Calculated properties

Q: What does LDA (VWN) give for hexagonal TiZnAl (P6̄m2, no. 187)?
A: The calculated energy band gap is 0.00 eV.

Task: estimate the DFT-PBEsol result for trigonal Ba₃SrTa₂O₉ (P3̄m1, no. 164) ((0001) biaxial strain, ε_∥ = +2%, ε_⊥ = 0).
Answer: calculated energy band gap 3.38 eV

Task: estimate the DFT-HSE06 result for Ba2SrPbTeS3 (Pm).
Answer: calculated energy band gap 2.85 eV

Task: estimate the DFT-PBEsol result for monoclinic Li₂Tl₂STe₂Se (C2, no. 5).
Answer: calculated energy band gap 0.76 eV

Task: estimate the RS-DDH result for MoN2 (P63/mmc) (+2.4% uniaxial strain along [1-100]).
Answer: calculated energy band gap 1.32 eV

Task: estimate the DFT-r2SCAN result for tetragonal Al₂CO (P4̄m2, no. 115) ((001) in-plane biaxial strain of +3%).
Answer: calculated energy band gap 1.93 eV

Q: What does vdW-DF3-opt2 give for Li2SnI6 (R-3)?
A: The calculated energy band gap is 0.77 eV.

Q: What does DD-RSH-CAM give for orthorhombic AgAlS₂ (Pna2₁, no. 33)?
A: The calculated energy band gap is 4.04 eV.
In experiments on AgAlS2 (I-42d), the band gap is 3.19 eV (the energy of the direct band-edge exciton, at 300 K, by thermoreflectance spectroscopy, on a single crystal).

Task: estimate the HSE06+D3 result for rhombohedral PtN₂O₂ (R3̄m, no. 166) ((0001) in-plane biaxial strain of +3%).
Answer: calculated energy band gap 2.94 eV

Task: estimate the HSE12s result for 4H-Ge (P6₃/mmc, no. 194) ((112̄0) biaxial strain, ε_∥ = +3.6%, ε_⊥ = 0).
Answer: calculated energy band gap 0.00 eV

Q: What does DFT-HSE06 give for tetragonal AuInTe₂ (P4̄m2, no. 115)?
A: The calculated energy band gap is 0.00 eV.

Task: estimate the r2SCAN+D3(BJ)-ATM result for monoclinic ZnCd₂C₃N₆ (C2/m, no. 12) ((010) in-plane biaxial strain of -1%).
Answer: calculated energy band gap 2.75 eV

Task: estimate the DFT-HSE06 result for CaBi2O6 (P-31m) (on the lattice of SrBi2O6).
Answer: calculated energy band gap 2.48 eV

Q: What does DFT-HSE06 give for orthorhombic SrAgGa (Imm2, no. 44)?
A: The calculated energy band gap is 0.00 eV.

Q: What does DFT-HSE06 give for CsTlIn2I4 (P2/m) (-0.5% uniaxial strain along [010])?
A: The calculated energy band gap is 2.66 eV.

Task: estimate the GW (G0W0@HSE06) result for CaTaNbO6 (Cm).
Answer: calculated energy band gap 6.40 eV